First-principles data

Q: What does DFT-PBEsol give for CdYCsSe3 (space group #63)?
A: The calculated energy band gap is 1.96 eV.
In the lab, it shows an optical gap of 2.54 eV (for light along the 11.1 Å axis, at an unstated temperature, by optical absorption, on a single crystal).

Q: What does HSE06@PBE give for ordered CdSe0.5Te0.5 (space group #156) ((11-20) in-plane biaxial strain of -0.5%)?
A: The calculated energy band gap is 0.99 eV.

Q: What does DFT (LDA) give for NiPdSi (space group #156)?
A: The calculated energy band gap is 0.00 eV.

Task: estimate the HSE06@PBE result for AlGa2As3 (space group #44) ((001) in-plane biaxial strain of -1.5%).
Answer: calculated energy band gap 1.78 eV

Task: estimate the DFT-PBE result for AlGa2ScN4 (space group #6) (-2% axial strain in the [010] direction).
Answer: calculated energy band gap 2.55 eV

Task: estimate the DFT-PBE result for ZnNiO2 (space group #1).
Answer: calculated energy band gap 0.25 eV

Task: estimate the DFT-r2SCAN result for MnZnSeTe (space group #166) (magnetic ordering: ferromagnetic).
Answer: calculated energy band gap 0.00 eV

Task: estimate the HSEsol result for ordered HgSe0.5Te0.5 (space group #156) (fixed Cd2SeTe cell).
Answer: calculated energy band gap 0.00 eV

Task: estimate the DFT-PBE result for BiScSr2O6 (space group #123) (fixed Sr2ScNbO6 cell).
Answer: calculated energy band gap 0.00 eV

Task: estimate the DFT-PBE result for SnGeSSe3 (space group #156).
Answer: calculated energy band gap 0.20 eV

Q: What does DFT-r2SCAN give for wurtzite AlAs (space group #186) (fixed GaAs cell)?
A: The calculated energy band gap is 2.11 eV.
Measurements on unstrained AlAs (F-43m) find a band gap of 2.16 eV (approximate).

Task: estimate the PBE+D3(BJ) result for rocksalt BeTe.
Answer: calculated energy band gap 0.00 eV
In the lab, BeTe (zincblende, F-43m) shows a band gap of 2.7 eV.